{"compound": "trigonal Rb3Sb2Br9", "space_group": "P-3m1", "method": "r2SCANh", "E_f [eV per atom]": -1.30}
{"compound": "D019 Mg0.75Cd0.25", "expt.": "formation enthalpy = -22 kJ/mol for Mg3Cd (D019)", "method": "r2SCAN+rVV10", "E_f [eV per atom]": -0.07}
{"compound": "Magnéli phase V4O7", "expt.": "formation enthalpy = -635 kcal/mol (298 K)", "method": "PBEsol", "E_f [eV per atom]": -2.42}
{"compound": "orthorhombic Ba3P3O10Cl", "space_group": "Pca2_1", "method": "rev-vdW-DF2", "E_f [eV per atom]": -2.83}
{"compound": "Li2BeF4", "space_group": "R-3", "expt.": "formation enthalpy = -2274 kJ/mol, or -3.367 eV/atom (298 K)", "method": "vdW-DF3-opt2", "E_f [eV per atom]": -3.25}
{"compound": "β-PbF2", "expt.": "formation enthalpy = -675.99 kJ/mol (beta, 298.15 K)", "method": "revPBE", "E_f [eV per atom]": -2.28}
{"compound": "orthorhombic Ba8Sn4S15", "space_group": "Pca2_1", "method": "revPBE+D3", "E_f [eV per atom]": -1.58}
{"compound": "orthorhombic Ba5(BO3)3F", "space_group": "Pnma", "method": "HSE06+D3", "E_f [eV per atom]": -3.10}
{"compound": "monoclinic W10O29", "space_group": "P2/m", "expt.": "formation enthalpy = -16200 kJ/mol for W20O58 (monoclinic)", "method": "PET-OMATPES (a learned potential that was trained on r2SCAN), at its own relaxed structure and not DFT's", "E_f [eV per atom]": -2.25}
{"compound": "bytízite (Cu3SbSe3)", "expt.": "formation enthalpy = -0.2428 eV/atom (298 K, EMF)", "method": "r2SCANh", "E_f [eV per atom]": -0.24}
{"compound": "cubic BaIrO3", "space_group": "Pm-3m", "method": "LDA", "E_f [eV per atom]": -1.87}
{"compound": "orthorhombic Sb2Se3", "space_group": "Pnma", "expt.": "formation enthalpy = -127.9 kJ/mol, or -0.2651 eV/atom (powder, 298.15 K, direct-synthesis block calorimetry)", "method": "HSE06+D3", "E_f [eV per atom]": -0.28}
{"compound": "ε-TeI4", "expt.": "TeI4 (phase not stated): formation enthalpy = -41.1 kJ/mol, or -0.0852 eV/atom (average from literature data)", "method": "RPBE", "remark": "it relaxed far from the starting structure", "E_f [eV per atom]": -0.14}
{"compound": "β-HfB2O5", "method": "B3LYP", "E_f [eV per atom]": -3.03}
{"compound": "CdP4", "space_group": "P21/c", "method": "rVV10", "E_f [eV per atom]": -0.09}
{"compound": "tetragonal KAg2PS4", "space_group": "I-42m", "method": "LAK", "E_f [eV per atom]": -0.67}